DFT results

Formula	Space group	Case	Theory	Calculated E$_{gap}$ [eV]	expt.
Cu2P	Fm-3m	(111) surface, 12.5 Å film	LDA	0.0	-
LaIrGe	P213	(001) surface, 9.7 Å film	HSE06	0.0	bulk LaIrGe (tI12 (LaPtSi), I41md): band gap = 0 eV (a metal, no gap)
monoclinic Cs$_2$TlAs(010) slab	P2$_1$/m	film thickness 5.0 Å	HSE06	0.9	-
tetragonal FeBi$_2$(101) slab	I4/mcm	film thickness 6.5 Å	HSE06	0.0	-
MgNb2S4	Pnnm	(100) surface, 8.6 Å film	HSE06	0.0	-
Y6AsN2S2	C2/m	-	HSE06	0.0	-
tetragonal TiNbSe	P4/nmm	-	rVV10	0.0	-
orthorhombic LaGe(100) slab	Cmcm	film thickness 6.8 Å	HSE06	0.0	bulk LaGe (Pnma): band gap = 0 eV (a metal, no gap)